DFT results

Br3Ce in P63/m by PBEsol+SOC -> net spin moment 0.2 μ_B/atom
rhombohedral BiFeO3, +4.5% shear strain between [1-100] and [0001] by DFT (LDA) -> net spin moment 0.0 μ_B/atom [measured: BiFeO3 (perovskite): saturation moment per atom = 0.01 μB (in a saturating field, 5 K, weak ferromagnetism of canted antiferromagnet, epitaxial film, SQUID magnetometry)]
Cl6OsTl in R-3m by DFT-PBEsol -> net spin moment 0.0 μ_B/atom
NaIn2TiCl6 in R-3 by PBEsol+SOC -> net spin moment 0.1 μ_B/atom
D019 Co3Mo, -3% uniaxial strain along [1-100] by TM -> net spin moment 0.3 μ_B/atom
cubic perovskite FeO3Sr in Pm-3m, spins parallel by DFT-r2SCAN -> net spin moment 0.8 μ_B/atom [measured: FeO3Sr (Pm-3m): saturation moment per atom = 0.7 μB (in a saturating field, 4 K, pulsed-field magnetization along [111])]
CaCoP2Rh in I-4m2 by DFT-r2SCAN -> net spin moment 0.2 μ_B/atom
CoPd2Rh2 in I4/mmm by DFT-r2SCAN -> net spin moment 1.0 μ_B/atom
IrLiMnO6 in P-31c by DFT-r2SCAN (remark: doubtful) -> net spin moment 0.1 μ_B/atom
TiAu2In in P4/mmm by DFT-PBEsol -> net spin moment 0.2 μ_B/atom
Co3O4Sr in Cmmm by r2SCAN+rVV10 -> net spin moment 1.0 μ_B/atom
CaCl4I2RbV in C2, spins ferromagnetic by DFT-HSE06 -> net spin moment 0.2 μ_B/atom
Co3Pd2 in P-3m1 by BEEF-vdW -> net spin moment 1.1 μ_B/atom
Co4Ge2Ni in R-3m by AM05 -> net spin moment 0.3 μ_B/atom
BIn2LaMn2 in P4/mmm, on the lattice of LaRu2In2B by DFT-r2SCAN -> net spin moment 0.9 μ_B/atom
CoIr3Ru2 in Amm2, +2% uniaxial strain along [100] by DFT-PBEsol -> net spin moment 0.2 μ_B/atom
MgMn2PbTe4 in R3m by DFT (LDA) (remark: not the ground state) -> net spin moment 1.2 μ_B/atom
CoRhNiAg in Cmm2, on the lattice of RuRhNiAg by DFT-r2SCAN -> net spin moment 0.8 μ_B/atom
CrKO8S2 in P-3 by PBEsol+U -> net spin moment 0.2 μ_B/atom [measured: saturation moment per atom = 0.25 μB (powder, 1.8 K, magnetisation against field)]
Ga5Mn2 in P4/mbm, -4.5% biaxial strain in the (001) plane by DFT-PBEsol -> net spin moment 0.5 μ_B/atom [measured: unstrained Ga5Mn2 (P4/mbm): saturation moment per atom = 0.3871 μB (magnetisation measurement)]
Co2GeNi2Si in P4mm, on the lattice of Pt2Ni2GeSi by PBEsol+SOC -> net spin moment 0.2 μ_B/atom
beta-Co, -1% uniaxial strain along [001] by HISS -> net spin moment 1.8 μ_B/atom [measured: unstrained Co (fcc, Fm-3m): saturation moment per atom = 1.7 μB (approximate value)]
F6GeK2Mn in R-3, spins parallel by r2SCAN50 -> net spin moment 0.5 μ_B/atom
Co3Mn in P63/mmc by AM05 -> net spin moment 0.5 μ_B/atom [measured: Co0.75Mn0.25 (alloy, Fm-3m): saturation moment per atom = 0.5 μB (magnetisation)]
cubic CaO3V by r2SCAN+rVV10 -> net spin moment 0.2 μ_B/atom
Co2Ni3Pt2 in C2/m by HSE03 (remark: doubtful: it relaxed to a cell whose proportions differ from the given one's by over 8%) -> net spin moment 1.1 μ_B/atom
Cu4NiSi2S7 in C2, at 6 GPa by DFT-r2SCAN -> net spin moment 0.1 μ_B/atom
Co4Cu in I4/m by DFT-PBEsol -> net spin moment 1.3 μ_B/atom
Ge2Mn3Pb in P6/mmm by rMGGAC -> net spin moment 1.3 μ_B/atom
AcCuO6Te in P312 by rSCAN -> net spin moment 0.2 μ_B/atom
MgMnSi in P4/nmm by DFT (LDA) -> net spin moment 0.6 μ_B/atom
GaGe5Mn6Zr in P-6m2 by DFT (LDA) -> net spin moment 0.9 μ_B/atom